ErV<sub>2</sub>CoH<sub>6</sub> (space group Amm2) by PET-OMat-S (machine-learned potential) (remark: not the ground state) -> volume per atom 8.0 Å³/atom
rock-salt PbTe (space group Fm-3m), +0.5% uniaxial deformation along [001] by GW (G0W0@PBE) -> theoretical smallest direct gap 1.161 eV; vs experimental value: unstrained PbTe (rocksalt, Fm-3m): smallest direct gap = 0.32 eV (300 K)
hexagonal Mo3ReS8 (space group P-6m2) by PBEsol+D3(BJ)-ATM -> magnetic moment 0.00 μB/atom
CoPdCu (space group P-3m1), (0001)-plane biaxial strain: +0.75% by PBEsol -> volume per atom 12.5 Å³/atom
WN (space group I4/mmm), (001)-plane biaxial strain: -1.2% by PBE -> unit-cell parameter a 2.800 angstrom, unit-cell parameter c 12.46 angstrom, mass density 13.46 g/cm3, mean nearest-neighbour distance 2.075 angstrom, d<sub>min</sub>(W–first shell) 2.075 angstrom, first-shell W bond distance (max.) 2.075 angstrom; vs experimental value: unstrained WN (phase not stated): density = 15940 kg/m³
Ti<sub>3</sub>AlC<sub>2</sub> (space group P6<sub>3</sub>/mmc) by optB88-vdW (remark: doubtful: it includes the strain energy of another functional's geometry) -> formation energy -0.92 eV atom⁻¹
MgTl<sub>2</sub>N<sub>2</sub> (space group R-3m) by MACE-MPA-0 (machine-learned potential) -> volume per atom 16.1 Å³/atom
CrNb<sub>2</sub>O<sub>7</sub> (space group Cm) by r²SCAN -> magnetic moment 0.20 μB/atom
Y<sub>2</sub>Se<sub>3</sub> (space group R-3m) by PBE+D3(BJ) (remark: without LO-TO splitting) -> highest Γ-point phonon frequency 222 cm-1
CdSnO3 (space group Cm) by r²SCAN -> unit-cell parameter a 14.12 angstrom, b 3.205 angstrom, unit-cell parameter c 5.552 angstrom, mass density 7.380 g/cm3, mean nearest-neighbour distance 2.089 angstrom, β (conventional cell) 91.36 deg; vs experimental value: CdSnO3 (perovskite type, Pnma): density = 7.615 g/cm³ (X-ray cell volume)
marcasite-type RuP2 (space group Pnnm) by PBE -> bulk modulus K 189 GPa
Sr3NiRuO6 (space group R-3c) by r²SCAN -> magnetic moment 0.00 μB/atom
C14 TaMn<sub>2</sub> by PBE -> average DOS within approximately ±0.4 eV of the Fermi level 1.387 states/eV per atom, spin polarization near the Fermi level 0.58 %
MgS2 (space group R-3m) by PBE -> bulk modulus K 58 GPa
ZrTi<sub>6</sub>N<sub>7</sub> (space group R-3m), at 10 GPa by LDA -> average DOS within approximately ±0.4 eV of the Fermi level 0.398 states/eV per atom
ordered Ga<sub>0.5</sub>Al<sub>0.5</sub>P (space group P3m1) by PBE -> lowest optical phonon frequency at Γ (imaginary shown as negative) 92.73 cm-1
ordered GeSe<sub>0.5</sub>Te<sub>0.5</sub> (space group R-3m), at 0.5 GPa by PBE -> volume per atom 24.6 Å³/atom
WS3 (space group Pm-3m) by PET-OMat-S (machine-learned potential) -> formation energy 0.00 eV atom⁻¹
InGa<sub>2</sub>As<sub>2</sub>Sb (space group P3m1), (0001)-plane biaxial strain: +3% by MACE-MPA-0 (machine-learned potential) -> volume per atom 29.1 Å³/atom
rock-salt LiCl (space group Fm-3m), +1% biaxial strain in the (001) plane by PBEsol -> lowest optical phonon frequency at Γ (imaginary shown as negative) 182.8 cm-1, mean high-frequency relative permittivity 3.050, polarization-averaged long-wavelength refractive index 1.746, signed birefringence (n<sub>ε</sub> − n<sub>ω</sub>) -0.003; vs experimental value: unstrained LiCl (Fm-3m): refractive index = 1.662 (at 589.3 nm, immersion method); unstrained LiCl (rocksalt, Fm-3m): electronic permittivity = 2.7 (long-wavelength electronic)
Sb<sub>2</sub>S<sub>3</sub>, freestanding sheet by LDA -> valence band maximum below the vacuum level 5.92 eV
Pb<sub>3</sub>ZrTi<sub>2</sub>O<sub>9</sub> (space group Cmmm) by r²SCAN -> unit-cell parameter a 5.678 angstrom, b 17.01 angstrom, unit-cell parameter c 4.032 angstrom, mass density 8.123 g/cm3, mean nearest-neighbour distance 2.090 angstrom, d<sub>min</sub>(Pb–first shell) 2.505 angstrom
Hf2Nb3C2N3 (space group C2/m), +4.5% shear strain between [010] and [100] by PBEsol -> average DOS within approximately ±0.2 eV of the Fermi level 0.362 states/eV per atom, energy relative to the unstrained structure 16.99 meV atom⁻¹, stress in shear 10.81 GPa
KSrCO<sub>3</sub>F (space group P-6m2), under uniaxial strain of +4.5% in the [0001] direction, other dimensions fixed by PBEsol -> theoretical smallest direct gap 3.998 eV; vs experimental value: unstrained KSrCO3F (P-6m2): optical gap = 6.36 eV (single crystal, UV transmission cut-off wavelength)
AgCu<sub>2</sub>In (space group F-43m), at 2 GPa by r2SCAN+SOC -> theoretical energy band gap 0.00 eV
β′-ZnAg by PBEsol -> bulk modulus K 117 GPa
NbPtS2Se2 (space group C2/m) by r2SCAN+rVV10 -> avg. NN distance at the Nb site (6 neighbors) 2.554 angstrom
W<sub>3</sub>NbSe<sub>2</sub>Te<sub>6</sub> (space group Pm) by rev-vdW-DF2 -> formation energy -0.29 eV atom⁻¹
ordered AlSb<sub>0.6</sub>As<sub>0.4</sub> (space group I-4m2) by PBE -> volume per atom 27.4 Å³/atom
Mo<sub>3</sub>ReTe<sub>8</sub> (space group Pmm2) by LDA (remark: doubtful: it includes the strain energy of another functional's geometry) -> formation energy -0.18 eV atom⁻¹
CoAl (space group Cm), (010)-plane biaxial strain: -2% by PBEsol -> theoretical energy band gap 0.00 eV; vs experimental value: unstrained CoAl (Pm-3m): band gap = 0 eV (metallic, no gap)
KH<sub>2</sub>N (space group I-4) by r²SCAN (remark: doubtful: it includes the strain energy of another functional's geometry) -> formation energy -0.40 eV atom⁻¹; vs experimental value: KH2N (P21/m): formation enthalpy = -28.25 kcal/mol (298 K)